r2SCAN+rVV10 gives the etch step (*Ge)(*GeH)2GeH + H2O(g) → (*GeH)2GeH(OH) + *GeH (H2O breaking the Ge-Ge back bond) on H-terminated Ge(110) (one H per surface Ge atom) (A_cell = 1.36 nm²) (remark: this method missed its lab check on barriers; a higher saddle may lie on the way; the saddle covers only a later part of the step) an energy barrier from the adsorbed reactants to the transition state of 1.40 eV, a relative TS energy (separated reactants = 0) of 1.25 eV and an overall activation barrier ΔE‡ (largest uphill difference between any state and a subsequent one) of 1.40 eV.

PBEsol ΔSCF on r2SCAN+rVV10 geometries predicts that a surface Co atom (bonded to 9 Co, and to C of the adsorbate; level with the adsorbate-free surface's top heavy atom) beside reacted PhSH (split into C6H5S (on Co) and H (on Co)) on adsorbate-free Co (0001) facet (adsorbate coverage of 1.19 per nm²) (remark: its lab check passed, but had no case like this; its calibration, in a metal, may not carry over; other products may be lower; about the mean of a spin-split line) has a Co 2p3/2 core-level binding energy relative to EF (calibrated against one experimental peak) of 778.16 eV.

RPBE//r2SCAN+rVV10 gives the reaction La* + THF(g) → La(THF)* at a top La atom (originally bonded to 8 Cl) on (10-10) surface of LaCl3 (1.96 nm² slab cell) (remark: not checked against measurements) a reaction energy of the ligand's uptake of -0.31 eV.

r2SCAN ΔSCF predicts that a Ga atom (neighbours O at 1.86, 1.87, 1.88 and 1.88 Å; nearest metal Ga at 2.68 Å; 2.51 Å from the defect) at an O vacancy (charge +2; the missing O was bonded to 2 Ga and 1 Zn; nearest metals Ga at 2.5 Å, Ga at 2.9 Å, Zn at 3.0 Å, Ga at 3.6 Å and In at 3.8 Å) in InGaZnO4 in a low-density amorphous state at 4.75 g/cm³ (remark: not checked against measurements; a learned potential made the glass; without the cell's charged background, about 0.2 eV higher per unit of positive charge) has a Ga 2p core-level shift (CLS) from the mean Ga binding energy in the pristine film of 0.77 eV.

r2SCAN-D4//ωB97X-D3(BJ) gives the vapor-phase elimination of atomic O from TaOF to give TaF (remark: not checked against measurements) a bond dissociation energy at 0 K of 8.29 eV.

scalar-relativistic Hartree-Fock predicts that the Li + I system (two neutral atoms in free space) (head-on approach along the lowest potential curve found, at the stated c.m. energy) (remark: not checked against measurements) has a distance of closest approach at 1 eV of 1.700 angstrom, a distance of closest approach at 3 eV of 1.596 angstrom, a distance of closest approach at 10 eV of 1.377 angstrom, a distance of closest approach at 30 eV of 1.085 angstrom, a distance of closest approach at 100 eV of 0.778 angstrom and a distance of closest approach at 300 eV of 0.550 angstrom.

r²SCAN gives an ordered alloy with Be on 1 of 8 Ga sites in GaN (space group P63mc) (wurtzite structure, neutral Ga7BeN8 cell of symmetry P3m1, in tension along [0001], other stresses relaxed) a bond distance r_Be–N (bond with the largest elongation, ε_tensile = 0%) of 1.776 angstrom, a bond distance r_Be–N (bond with the largest elongation, ε_tensile = 1%) of 1.791 angstrom, a bond distance r_Be–N (bond with the largest elongation, ε_tensile = 2.5%) of 1.814 angstrom, a bond distance r_Be–N (bond with the largest elongation, ε_tensile = 5%) of 1.861 angstrom, a bond distance r_Be–N (bond with the largest elongation, ε_tensile = 7.5%) of 1.979 angstrom and a bond distance r_Be–N (bond with the largest elongation, ε_tensile = 8.8%) of 2.111 angstrom.

r2SCAN on r2SCAN+rVV10 geometries predicts that the reaction Si-O + HF → Si-F + H-O of one molecule with one Si-O bond in amorphous SiO2 with one OH group to six Si (modelled as Si36O75H6) (at one 1.64 Å bond picked for a low transition state, with the attacked Si bonded to 4 O, and the leaving O to 2 Si at an angle of 120° to the bond) (remark: not checked against measurements; the glass is a bond-switching model; counted from a lower form of the glass) has an energy of the unreacted molecule adjacent to the bond vs. the isolated molecule and guest-free glass of -0.40 eV.

HSE06 ΔSCF on r2SCAN+rVV10 geometries predicts that a surface O atom (bonded to 3 Al, and to Si of the adsorbate; 0.1 Å above the adsorbate-free surface's top heavy atom; one of 3 alike) beside reacted Si2Cl6 (split into Cl5Si2 (on Al and O) and Cl (on Al)) on clean (0001) face of Al2O3 in the alpha phase (adsorbate coverage of 0.73 per nm²) (remark: its lab check passed, but had no case like this; other products may be lower) has an O 1s core-level binding energy (CLBE, from the surface's pre-adsorption vacuum level, aligned to one measured peak) of 536.70 eV and a binding energy offset of the oxygen 1s photoemission peak from the substrate's own peak of 1.46 eV.

LDA on r2SCAN geometries gives the intrinsic stacking fault on (111) in BAs (space group F-43m) (with 2×10²⁰ free holes per cm³) (remark: not checked against measurements) a planar fault energy of 27.9 mJ/m².

LAK predicts that Ga (space group #63) (r2SCAN-relaxed structure, a < c < b) (remark: the lattice has imaginary phonons at 295 K in one or more functionals) has an average Fermi velocity of 16.8 ×10⁵ m/s.

r2SCAN-D4/SMD//B3LYP-D4 predicts that the aqueous cleavage of the Si-Si bond of SiH(OH)2-SiH3 (a cluster model of silicon) by water (3 further explicit waters, in pure water, direct path with no adduct) (remark: this method missed its lab check; the change with temperature is unreliable) has a base-10 logarithm of the per-bond Eyring rate (s⁻¹) in neat water at 80 °C of -1.2 and a base-10 logarithm of the per-bond Eyring rate (s⁻¹) in neat water at 160 °C of -0.2.

r²SCAN predicts that Ir on In's site in bixbyite In2O3 (space group Ia-3) (in its lowest form at each charge) (remark: not checked against measurements) has a (+2/+1) double donor level above the valence band of 0.67 eV, a ∂(ε(+2/+1) − E_VBM)/∂P of -13 meV/GPa and a linear pressure coefficient of E_CBM − ε(+2/+1) of 47 meV/GPa.

HSE06 predicts that O-site N with added H close to the a-Al2O3/a-InGaZnO4 interface (depth in a-InGaZnO4 = 2.7 Å, relative to interface 2) (remark: one site in one model; its depth differs with its charge) has a net spin polarization N↑ − N↓ in charge state +2 of 0.00 μ_B.

r2SCAN+rVV10 gives the reaction Si-H* + Hf(NMe2)4 → Si-Hf(NMe2)3* + HNMe2 (ligand exchange on a hydrogen-ended surface) on H/Si0.5Ge0.5(100)-(2×1) with 1 H on every dimer atom (in-plane supercell area 1.22 nm²) (remark: one random arrangement of the alloy) a ΔE_ZPE of the intrinsic activation barrier (adsorbed state → TS) of -0.04 eV, a zero-point vibrational energy (ZPVE) correction to the TS energy, relative to the separated reactants of -0.02 eV, a zero-point vibrational contribution to ΔE_ads in the pre-reaction state of 0.02 eV and a difference in zero-point energy between the separated products and the separated reactants (products minus reactants) of 0.11 eV.

rev-vdW-DF2//r2SCAN+rVV10 predicts that chlorine-modified amorphous HfO2 (bare starting surface, 2.5 substitutions/nm², each replacing one O with 2 Cl) (1.20 nm² slab cell) (remark: a rebuilt layer, which a real surface needn't reach; one patch of a glass that a learned potential made) has a change in vacuum level on surface modification, aligned to the potential in the slab interior of 0.73 eV.

HISS predicts that an interstitial H2O (molecular or as 2 OH) in a-In-Ga-Zn-O with In:Ga:Zn = 4:1:1 (at a site beside a void where it rests at charge 0 as two hydroxyls, with O bonded to Ga at 1.86 Å, In at 2.19 Å, and O bonded to Zn at 2.10 Å, In at 2.25 Å, In at 2.27 Å) (remark: a learned potential made the glass; not checked against measurements, and a related check on crystals missed; one site in one model) has an energy of two hydroxyls relative to the intact molecule of -0.77 eV.

optB88-vdW//rev-vdW-DF2 gives CH(ads) → C(ads) + H(ads) on Mo(110) covered with 10.7 O atoms nm⁻² (slab cell with a surface area of 1.12 nm²) (remark: the same calculation in rev-vdW-DF2 missed its lab check on clean surfaces' barriers; the layer rearranges into a lower form than its reference; the layer has a lower arrangement that the search missed; the layer rearranges into a higher form than its reference, and a lower one may exist) an Ea of the reverse step, with the products adsorbed apart as the reference of 1.08 eV.

r2SCAN+rVV10 gives single Au atom on suspended h-BN monolayer containing one Stone-Wales (5-7-7-5) defect (adsorption site on approach from below) (remark: this method missed its lab check; the atom heals the defect) an out-of-plane position relative to the sheet center plane of -2.35 angstrom.

ωB97M-V//ωB97X-D3(BJ) gives the gas-phase dissociation HfHCl⁻ → HfCl⁻ + H (remark: not checked against measurements) an energy change on dissociation at 0 K of 3.49 eV.

HSE06+rVV10 on r2SCAN+rVV10 geometries gives Na adatom on free-standing 1H-MoTe2 monolayer with a Mo monovacancy (remark: not checked against measurements; assumes that the spin changes freely) a barrier to cross the sheet from its landing position of 1.34 eV.

rev-vdW-DF2 predicts that brookite TiO2 (space group Pbca) has a V/N of 10.8 A^3/atom. In the lab, it shows a volume of 10.72 Å³/atom (diffraction).

r2SCAN+rVV10//rev-vdW-DF2 predicts that dissociation of adsorbed H2 into 2 adsorbed H atoms on Ni(111) (remark: the same calculation in rev-vdW-DF2 missed its lab check; it probably has a faster way to split) has an activation energy (Ea) relative to the adsorbed reactant state of 0.07 eV and an ETS − E(gas-phase reactant) of -0.28 eV.

DD-PBE0 on HSE06 geometries gives a nearest-neighbor H_i–B_Si pair in alpha-quartz SiO2 (space group #154) (charge +1, spin 1/2, about C1 symmetry, nucleus: O with 1 B at 1.48 Å and 1 Si at 1.71 Å, with the most spin) (remark: HSE06, which gave the structure, may spread the hole too far) an isotropic ¹⁷O hyperfine constant A_iso of -64.0 MHz, an electron–nuclear dipolar coupling constant T for ¹⁷O (A∥ = A_iso + 2T) of -115 MHz, a ¹⁷O NQCC of 11.1 MHz and a Voronoi atomic spin population ρ of 0.718 electrons.